formula; symmetry; system; theory; remark; result; experimental value
Ga4PAs3; P3m1; -; BEEF-vdW; -; E_form -0.35 eV per atom; -
CaAuB; P-6m2; on the lattice of CaIrB; HISS; doubtful; Fermi velocity averaged over the Fermi surface 7.077 10⁵ m/s; -
MgTi2C; P6_3/mmc, hexagonal; -; r2SCAN; -; "phonon-limited basal-plane resistivity at 300 K 15.70 μΩ·cm; phonon resistivity ρ_ph parallel to c at T = 300 K 45.12 μΩ·cm; electron-phonon coupling strength λ 0.260; mean free path l_e of conduction electrons at 300 K 7.605 nm"; -
Sr4BrCl3I4; P1, triclinic; -; HSE06; doubtful: it includes the strain energy of another functional's geometry; mixing enthalpy with respect to C2/m SrBrI and C2/m SrClI 12.85 meV per atom; -
Ba2CrTaSO5; I4mm, tetragonal; -; WC; not the ground state; largest atomic spin magnetic moment 2.677 Bohr magnetons; -
V4PdPt; P2/m, monoclinic; -; vdW-DF2; -; calculated electronic band gap 0.00 eV; -
Sr2CaO3; P-3m1, trigonal; -; OFR2; -; hole conductivity effective mass (directional harmonic mean) 0.851 m_e; -
BaMgGa3; F222, orthorhombic; -; HSE06; -; calculated electronic band gap 0.00 eV; -
Hf3N; P6_322, hexagonal; -; vdW-DF-C09; -; E_form -1.18 eV per atom; -
TiCu2Ge; P4/mmm; -; PBEsol; -; E_form -0.29 eV per atom; -
In2SnS; I-42d, tetragonal; uniaxial [110] strain of +2.25%, laterally clamped; r2SCAN; -; min. optical phonon freq. at Γ (imag. as negative) 43.93 cm⁻¹; -
Sn3SeS5; R3; -0.75% uniaxial strain along [11-20]; r2SCAN+D3(BJ); -; calculated electronic band gap 1.54 eV; -
CdMg2SeTe2; C222, orthorhombic; keeping the CdMg2STe2 lattice; SevenNet-l3i5 (machine-learned potential); -; min. optical phonon freq. at Γ (imag. as negative) 18.49 cm⁻¹; -
TaNbCo4Al6; I4/mmm; +1% biaxial strain in the (100) plane; optB86b-vdW; -; atomic volume 13.3 Å³/atom; -
Si-III; -; -; SCC-DFTB (tight binding); without LO-TO splitting; highest phonon wavenumber at q = 0 (without LO–TO splitting) 461 cm⁻¹; Si (diamond cubic, Fd-3m): highest zone-centre phonon = 520 cm⁻¹ (single crystal, micro-Raman)
BaZn; Pm-3m, cubic; -; mBEEF; -; "electronic density of states near the Fermi level (within about 0.2 eV) 0.792 states/eV per atom; Fermi velocity averaged over the Fermi surface 5.978 10⁵ m/s"; -